crystal, space group, functional, remark, formation energy [eV per atom], lab value
Hf3ZrO8, #2, SevenNet-l3i5 (machine-learned potential), -, -3.45, -
AlB2-type magnesium diboride, -, DFT-PBE, -, -0.13, formation enthalpy = -55.66 kJ/mol (calorimetry)
NiCu2Sn, #59, DFT-PBEsol, -, -0.09, "NiCu2Sn (alloy, Fm-3m): formation enthalpy = -56.39 kJ/mol, or -0.1461 eV/atom (298 K, tin solution drop calorimetry)"
CsCoSiO4, #33, PBE+U, -, -2.34, -
TiNiZn2, #123, DFT-PBEsol, -, -0.22, -
In3P2As, #44, DFT-r2SCAN, -, -0.37, -
NiCoB2, Pmn21, MACE-MPA-0 (machine-learned potential), -, -0.31, -
SnReS4, #10, DFT (LDA), -, -0.52, -
Cd5S3Se2, #160, DFT-PBE, doubtful: it includes the strain energy of another functional's geometry, -0.61, -
CoIr2NiSi4, #6, MACE-MPA-0 (machine-learned potential), -, -0.61, -
Mg2TlGaI8, #65, DFT-PBE, doubtful: it includes the strain energy of another functional's geometry, -0.76, -
Cd2Zn5S6Se, #160, DFT-PBE, -, -0.71, -
Pt2Ni2Ga3Al3, #6, DFT-PBE, -, -0.64, -
Li4LaNbN4, P2/m, DFT-PBE, doubtful: it includes the strain energy of another functional's geometry, -0.79, -
IrCoSi2, #4, SCAN, doubtful: it includes the strain energy of another functional's geometry, -0.59, -
InGaTeSe, Ima2, RPBE, doubtful: it includes the strain energy of another functional's geometry, -0.37, -
PbMgSeTe, R3m, PET-OMat-S (machine-learned potential), -, -0.72, -
YScO3 (yttrium orthoscandate), #221, DFT-PBE, doubtful: it includes the strain energy of another functional's geometry, -3.07, -
CuCNTe, #160, DFT-PBEsol, -, 0.38, -
CdIn2Se4, I-4m2, PET-MAD-S 1.6 (machine-learned potential), -, -0.56, -
AlSc2N3, P-3m1, DFT-r2SCAN, -, -1.90, -
NbWO4, #31, r2SCAN+rVV10, doubtful: it includes the strain energy of another functional's geometry, -2.43, -
LiMg14Hf, #38, PET-OMat-S (machine-learned potential), -, 0.05, -
W3Mo3PtAg, Pmmm, PET-MAD-S 1.6 (machine-learned potential), -, 0.32, -
InBGaAl2N5, #160, DFT-r2SCAN, -, -0.73, -
ZrSbH3, #63, PET-OMat-S (machine-learned potential), -, -0.15, -
CdAgPO4, Cmcm, DFT-PBEsol, -, -1.57, -
NaBa6Sc, #187, PET-MAD-S 1.6 (machine-learned potential), -, 0.20, -
In2SbAs, #24, DFT-PBE, -, -0.17, -
SnGeSi2O8, Imm2, rSCAN, doubtful: it includes the strain energy of another functional's geometry, -2.32, -
Mg2HgZnO4, #38, DFT-PBEsol, doubtful: it includes the strain energy of another functional's geometry, -1.75, -
Pd8In3Sn, #187, DFT-PBEsol, doubtful: it includes the strain energy of another functional's geometry, -0.49, -